When Mg1 Se2 Zn1 (space group P6₃mc) (biaxially strained by +3.6% in the (0001) plane) is calculated with PET-OMat-S+D3(BJ) (machine-learned potential), the volume is 25 Å³ per atom.
We ran PBE on Au2 Ni1 O4 (space group I4₁/a) (biaxially strained by -1% in the (001) plane) and found that its volume is 12 Å³ per atom.
We ran PBEsol on N3 Ru2 V1 (space group P6̄) and found that its volume is 10 Å³ per atom.
When Nb1 O6 Sr2 Zr1 (space group P4/mmm) (under an applied pressure of 8 GPa) is calculated with SevenNet-0 (machine-learned potential), the volume is 14 Å³ per atom.
We ran LDA on PbSnO2 (space group P21/m) and found that its volume is 18 Å³ per atom.
We ran PBE on As3 B1 Ga2 (space group P3m1) and found that its volume is 20 Å³ per atom.
When Co2 Fe1 Si6 (space group P3̄m1) ([0001] axis strained uniaxially by -2%) is calculated with PBEsol, the volume is 12 Å³ per atom.
When Mg1 O2 Sn1 (space group P3m1) is calculated with PBEsol, the volume is 15 Å³ per atom.
We ran PBEsol on Ge1 O8 Pb2 Si1 (space group P3m1) and found that its volume is 25 Å³ per atom.
When In2 N7 Sc5 (space group C2/m) (biaxially strained by -1.6% in the (010) plane) is calculated with PBEsol, the volume is 11 Å³ per atom.
When RuNiSi4 (space group R-3m) is calculated with PBEsol, the volume is 14 Å³ per atom.
We ran PBEsol on Mo1 O9 Te2 (space group P3̄m1) (under an applied pressure of 6 GPa) and found that its volume is 13 Å³ per atom.
When Ga1 In1 O3 (space group Cm) (biaxially strained by +1.5% in the (100) plane) is calculated with PBE, the volume is 13 Å³ per atom. Measurements on unstrained Ga1 In1 O3 (P63/mmc) find a volume of 11.42 Å³/atom (diffraction).
When Br2 P1 Pb1 Sc1 (space group P6̄m2) (under an applied pressure of 3 GPa) is calculated with rVV10, the volume is 32 Å³ per atom.
When MgZnO2 (space group R3m) (+0.8% biaxial strain in the (0001) plane) is calculated with PET-MAD-S 1.6 (machine-learned potential), the volume is 12 Å³ per atom.
We ran PBEsol on β′-NbRu and found that its volume is 15 Å³ per atom. Experiment gives it a volume of 15.88 Å³/atom (diffraction).
When orthorhombic lanthanum yttriate (space group Pnma) is calculated with PET-OMat-S (machine-learned potential), the volume is 15 Å³ per atom.
When ZrNbCN (space group P4/mmm) (-0.5% biaxial strain in the (001) plane) is calculated with PET-OMat-S (machine-learned potential), the volume is 12 Å³ per atom.
We ran SevenNet-l3i5 (machine-learned potential) on Ba1 Mo1 S3 (space group P6₃/mmc) (biaxially strained by +0.8% in the (112̄0) plane) and found that its volume is 23 Å³ per atom.
We ran PBE on F6 Ge1 K1 Na1 (space group F4̄3m) (biaxially strained by -1% in the (001) plane) and found that its volume is 16 Å³ per atom.
When Cd2 Se3 Te1 Zn2 (space group Cm) is calculated with r²SCAN, the volume is 27 Å³ per atom.
When Ca2AuN (space group Fm-3m) is calculated with LAK, the volume is 19 Å³ per atom. As measured, Ca2AuN (Cmcm) has a volume of 19.89 Å³/atom (diffraction).
When Mn2Ir2SnSi (space group Pmn21) is calculated with PBE, the volume is 16 Å³ per atom.
We ran PBE+U on Ag2InVF7 (space group Imma) and found that its volume is 16 Å³ per atom.